L12 TiIr₃ [Pm3̄m], +2% biaxial strain in the (001) plane, other dimensions held; TPSS; N(E) within ~0.2 eV of E_F: 0.703 states/eV per atom; mean magnitude of the group velocity on the Fermi surface: 4.570 10⁵ m/s
alpha-tantalum hemicarbide [P3̄m1], +2.4% shear strain between [11-20] and [1-100]; DFT (PBEsol); N(E) within ~0.2 eV of E_F: 0.242 states/eV per atom; strain energy: 4.111 meV per atom; shear stress τ: 3.930 GPa
MgTiCu₄ [F4̄3m]; r2SCAN meta-GGA; N(E) within ~0.2 eV of E_F: 0.520 states/eV per atom; polarization-averaged intraband plasma energy: 2.712 eV; direction-averaged ρλ: 21.26 10⁻¹⁶ Ω m²
AgInS2 [R-3m]; DFT (PBEsol); N(E) within ~0.2 eV of E_F: 0.193 states/eV per atom; mean magnitude of the group velocity on the Fermi surface: 3.401 10⁵ m/s
Zr2W2C3 [R-3m]; DFT-LDA; N(E) within ~0.2 eV of E_F: 0.371 states/eV per atom
AgAuS2 [C2/m], +2% uniaxial strain along [100], other dimensions held; rVV10; N(E) within ~0.2 eV of E_F: 0.100 states/eV per atom; strain energy: 1.097 meV per atom; uniaxial stress σ (positive in tension): 0.803 GPa
NbIn₂ [P4/mmm]; HSE06 hybrid DFT; N(E) within ~0.2 eV of E_F: 0.279 states/eV per atom; mean magnitude of the group velocity on the Fermi surface: 7.516 10⁵ m/s; polycrystalline shear modulus in the Voigt-Reuss-Hill approximation: 32.04 GPa; Young's modulus E in the Hill approximation: 87.12 GPa; second-order elastic constant C11: 211.8 GPa; second-order elastic constant C12: 33.91 GPa
Hf₄GaC₂Se [P6̄m2]; DFT (PBEsol); N(E) within ~0.2 eV of E_F: 0.209 states/eV per atom; polycrystalline shear modulus in the Voigt-Reuss-Hill approximation: 118.4 GPa; Young's modulus E in the Hill approximation: 284.7 GPa; second-order elastic constant C11: 316.9 GPa; second-order elastic constant C12: 77.03 GPa; second-order elastic constant C13: 88.72 GPa
HfZrAg2 [P4mm]; DFT-LDA; N(E) within ~0.2 eV of E_F: 0.513 states/eV per atom; mean magnitude of the group velocity on the Fermi surface: 5.091 10⁵ m/s
LaAgZnAl₂ [I4̄m2]; r2SCAN+D4; N(E) within ~0.2 eV of E_F: 0.381 states/eV per atom
CaVMnP2 [I-4m2]; DFT (PBEsol); N(E) within ~0.2 eV of E_F: 0.736 states/eV per atom; near-E_F spin polarization: 2.12 %; polycrystalline shear modulus in the Voigt-Reuss-Hill approximation: 45.14 GPa; Young's modulus E in the Hill approximation: 113.2 GPa; second-order elastic constant C11: 155.7 GPa; second-order elastic constant C12: 99.20 GPa
Mg₄IrCu [I422]; r2SCAN+SOC; N(E) within ~0.2 eV of E_F: 0.206 states/eV per atom
CaAg₃Si₂ [Cmmm], on the lattice of CaAg3Ga2; DFT (PBEsol); N(E) within ~0.2 eV of E_F: 0.333 states/eV per atom; polarization-averaged intraband plasma energy: 5.752 eV; direction-averaged ρλ: 13.36 10⁻¹⁶ Ω m²
V₆GeSn [Pm3̄]; HLE17; N(E) within ~0.2 eV of E_F: 1.548 states/eV per atom
BaFeO₃ [Pm3̄m], -2.25% biaxial strain in the (001) plane, other dimensions held; r2SCAN meta-GGA; N(E) within ~0.2 eV of E_F: 0.157 states/eV per atom; near-E_F spin polarization: 31.93 %; largest atomic spin magnetic moment: 3.374 μ_B; strain energy: 15.53 meV per atom; average in-plane stress (tensile positive): -9.142 GPa
TiCu₂Al [P6₃/mmc]; LDA (VWN); N(E) within ~0.2 eV of E_F: 0.449 states/eV per atom
Ti₄Mn [I4/m], on the lattice of Ti4Mo; AM05; N(E) within ~0.2 eV of E_F: 1.524 states/eV per atom
Ta₂V₅ [I4/mmm], on the lattice of Ta2Nb5; rMS-RPBEl; N(E) within ~0.2 eV of E_F: 1.981 states/eV per atom
Ti3Ni [P4/mmm]; r2SCAN meta-GGA; N(E) within ~0.2 eV of E_F: 1.090 states/eV per atom; mean magnitude of the group velocity on the Fermi surface: 2.356 10⁵ m/s; polarization-averaged intraband plasma energy: 3.550 eV; free-carrier plasma energy in the ab plane: 3.790 eV; ħω_p,c: 3.014 eV; direction-averaged ρλ: 11.24 10⁻¹⁶ Ω m²
NbAg [P4/nmm]; PBEsol+SOC; N(E) within ~0.2 eV of E_F: 0.755 states/eV per atom
Ta2CoAl3 [R-3m], +1% uniaxial strain along [11-20]; TM; N(E) within ~0.2 eV of E_F: 0.784 states/eV per atom; strain energy: 1.296 meV per atom; uniaxial stress σ (positive in tension): 2.885 GPa
Zr₄CN₂O [P2/m]; HSE12s; N(E) within ~0.2 eV of E_F: 0.251 states/eV per atom
Pt₄Hg [R3̄m]; HSE06 hybrid DFT; N(E) within ~0.2 eV of E_F: 0.878 states/eV per atom
BaAgZn₂Ga [Imm2], at 3 GPa; DFT (PBEsol); N(E) within ~0.2 eV of E_F: 0.486 states/eV per atom
HfTiZn [P4/nmm]; r2SCAN+SOC; N(E) within ~0.2 eV of E_F: 0.810 states/eV per atom
HgSnSe [Cmme], at 6 GPa; DFT (PBEsol); N(E) within ~0.2 eV of E_F: 0.152 states/eV per atom
hexagonal tungsten carbide [P6̄m2], +3% biaxial strain in the (11-20) plane, other dimensions held; r2SCAN+SOC; N(E) within ~0.2 eV of E_F: 0.121 states/eV per atom; strain energy: 56.40 meV per atom; average in-plane stress (tensile positive): 27.07 GPa
Co₄PtNi [P6/mmm]; MS-B86bl; N(E) within ~0.2 eV of E_F: 0.718 states/eV per atom; near-E_F spin polarization: -60.90 %; largest atomic spin magnetic moment: 1.999 μ_B
TaTi₃Si₂Ge₂ [Pm]; r2SCAN+D3(BJ); N(E) within ~0.2 eV of E_F: 0.507 states/eV per atom
Cu3Au-type Mn₃Ge; DFT (PBEsol); N(E) within ~0.2 eV of E_F: 1.125 states/eV per atom; mean magnitude of the group velocity on the Fermi surface: 1.858 10⁵ m/s; near-E_F spin polarization: 62.02 %; largest atomic spin magnetic moment: 1.672 μ_B; vs experiment: ordered moment 0.87 μB (powder, for Mn, saturation magnetisation per Mn)
SrMgScPt₂ [I4̄m2], on the lattice of SrMgTiPt2; DFT (PBEsol); N(E) within ~0.2 eV of E_F: 0.445 states/eV per atom
Ta₅Pd₂ [I4/mmm], +2.4% biaxial strain in the (001) plane, other dimensions held; OFR2; N(E) within ~0.2 eV of E_F: 0.896 states/eV per atom; strain energy: 26.84 meV per atom; average in-plane stress (tensile positive): 10.13 GPa